Simulation summary

Task: estimate the r2SCAN+D3(BJ) result for Br at the Te position (site 1 of 3) in VMoSeTe3 [P3m1] (site fraction 1/12).
Answer: electron spin polarization in an energy window around EF 35.07 %, total spin magnetic moment of the cell 4.971 μB and maximum local spin moment 1.378 μB

Task: estimate the DFT-r2SCAN result for Mn at the Zn position (site 2 of 4) in Zn4CdMgO6 [P3m1] (6.25% Mn doping).
Answer: total spin magnetic moment of the cell 5 μB and maximum local spin moment 4.434 μB

Q: What does DFT-PBE give for a neutral Ag-on-Hf antisite defect (next to 4 Ag and 8 Hf) in CdAgHf2 [P4mm] (biaxial ε∥ = -1.5% on (001), 32 atoms/cell)?
A: The avg. 1NN radial relaxation around the defect (+ outward, − inward) is -0.020 Å and the greatest distance moved by any host atom is 0.053 Å.

Task: estimate the DFT-PBE result for zinc-blende ZnSe [F-43m].
Answer: highest zone-center phonon frequency of the computed cell 198.9 1/cm

In the lab, BiNiLu (F-43m) shows a = 6.34 Å (half-Heusler (MgAgAs type), single crystal, X-ray diffraction).
Task: estimate the DFT-PBEsol result for half-Heusler BiNiLu.
Answer: lattice parameter a 6.304 Å

Task: estimate the DFT-PBE result for ordered W0.5Mo0.5 (100) [Cmmm] (4.7 Å thin film).
Answer: work function 4.12 eV

Q: What does DFT-PBEsol give for a neutral Co-on-Al antisite defect in CoAl (cobalt aluminide) [C2/m] (36-atom simulation cell)?
A: The near-Fermi-level density of states (DOS, window half-width ≈ 0.4 eV) is 0.830 states/eV per atom, the electron spin polarization in an energy window around EF is -25.29 %, the total spin magnetic moment of the cell is 10.36 μB and the maximum local spin moment is 1.421 μB.

Task: estimate the DFT-r2SCAN result for the (11-20) surface of ZrWC2 [P-6m2] (6.2 Å film).
Answer: surface energy γ 3.29 J m⁻²

Q: What does DFT-PBEsol give for NiCoGeSi (010) [Pmc2_1] (5.8 Å thin film)?
A: The ⟨dNN⟩ is 2.244 Å, the separation of the film's two opposite outermost atomic planes is 4.496 Å and the minimum interatomic distance is 2.213 Å.

Q: What does PBE+D3(BJ) give for an ultrathin sheet of ordered HfS0.75Se1.25 [Cm] (2 monolayers)?
A: The hole effective mass (harmonic mean over directions) is 0.193 m0.

Measurements on Al2O3 (phase not stated) find a mean surface energy of 0.905 J/m² (polycrystal).
Task: estimate the r2SCAN+rVV10 result for the (100) surface of theta-Al2O3 [C2/m] (17.4 Å film) (remark: doubtful: it includes the strain energy of another functional's geometry).
Answer: surface energy γ 1.05 J m⁻²

Task: estimate the r2SCAN+D3(BJ)-ATM result for ordered Si0.75Ge0.25O2 [P1].
Answer: direction-averaged optical dielectric constant 2.060 and zero-frequency electronic refractive index (directional average) 1.435

Measurements on TiSi2 (Fddd) find a = 4.8, b = 8.268, c = 8.552 Å (diffraction, on the paper's own axes).
Q: What does DFT-PBE give for C54-titanium disilicide?
A: The lattice parameter a is 4.802 Å, the b-axis length is 8.262 Å and the length of lattice vector c is 8.567 Å.

Q: What does PBE0@PBE give for ordered Hf0.5Zr0.5O2 (100) [Pmmn] (5.3 Å thin film)?
A: The ionization energy is 6.05 eV.

Task: estimate the DFT-PBEsol result for vanadium at the Si position (site 2 of 2) in TiSiC2 [P3m1] ((0001) biaxial strain ε∥ = +2% (ordered-cell indexing), 25% V).
Answer: lattice parameter a 3.242 Å, length of lattice vector c 10.38 Å, average bond length at the dopant site (4 nearest neighbors) 1.940 Å and volume change per atom -0.550 %

Q: What does DFT-PBE give for Ag3LiCl4 (100) [C2/m] (19.1 Å thin film)?
A: The ionization energy is 6.02 eV.

Q: What does DFT-PBE give for the (110) face of FeSbO4 (iron(III) antimonate) [I4_1md] (7.1 Å thin film)?
A: The surface energy γ is 0.75 J m⁻².

Q: What does DFT-r2SCAN give for the (100) surface of TiVO4 [I-4m2] (7.5 Å film) (remark: doubtful: it includes the strain energy of another functional's geometry)?
A: The surface energy γ is 0.55 J m⁻².

Task: estimate the DFT-PBE result for WNb (100) [Cmmm] (9.7 Å thin film).
Answer: surface energy γ 3.33 J m⁻²

Q: What does HSEsol give for ordered Sn0.25Si0.75C [P-43m]?
A: The theoretical widest gap in the density of states around EF is 2.449 eV and the theoretical occupied-unoccupied gap is 2.449 eV.

Q: What does DFT (LDA) give for a neutral W vacancy in a sheet of WS2 (under +1.2% of biaxial strain in its plane, 36-atom cell)?
A: The electron affinity is 5.65 eV.

Q: What does DFT (LDA) give for Mo3NbTaTi (010) [Cmm2] (6.8 Å thin film)?
A: The work function is 4.93 eV.

Task: estimate the DFT-PBE result for alpha-cristobalite-like carbon dioxide.
Answer: theoretical widest gap in the density of states around EF 6.614 eV and theoretical occupied-unoccupied gap 6.614 eV

Q: What does DFT-PBEsol give for 2H-silver indium oxide [P6_3/mmc]?
A: The lattice parameter a is 3.285 Å, the length of lattice vector c is 12.54 Å, the volumetric mass density is 7.214 g/cm3, the ⟨dNN⟩ is 2.090 Å and the average nearest-neighbor distance around In (CN = 6) is 2.181 Å.

Q: What does RPBE give for ZnCu4 (110) [I4/m] (8.2 Å thin film) (remark: doubtful: it includes the strain energy of another functional's geometry)?
A: The surface energy γ is 1.33 J m⁻².

Task: estimate the PET-OMat-S (machine-learned potential) result for Al4AsP3 [P-43m].
Answer: incompressibility 79 GPa

Task: estimate the GFN1-xTB (tight binding) result for B4PN3 [Cm].
Answer: hole effective mass (harmonic mean over directions) 0.545 m0, shear modulus (VRH average) 234.1 GPa, VRH Young's modulus 552.3 GPa, highest zone-center phonon frequency of the computed cell 1053 1/cm, energy of mixing ΔE_mix (reference states: BN and BP, both in space group P63mc) 444.6 meV atom⁻¹ and ν_VRH 0.179

Q: What does MACE-MPA-0 (machine-learned potential) give for Sn at the Ga position (next to 1 As, 1 P and 2 Sb) in Al4Ga2As2PSb3 [Pm] (site fraction 1/4)?
A: The energy of substitution is 0.68 eV.

Q: What does r2SCAN+D3(BJ)-ATM give for CuGaS2 (copper gallium disulfide) [Pmn2_1]?
A: The formation energy from the elements is -0.69 eV atom⁻¹.

Q: What does DFT-r2SCAN give for Pd2CaAs2 (100) [I4/mmm] (8.6 Å thin film)?
A: The surface energy γ is 0.88 J m⁻².

Q: What does HSE06@PBE give for an ultrathin sheet of GeSi3H (chlorine replacing the outermost hydrogen)?
A: The electron affinity is 4.95 eV.

Q: What does DFT-PBE give for VTi2CN2 (10-10) [P-3m1] (5.2 Å thin film) (remark: doubtful)?
A: The work function is 3.77 eV.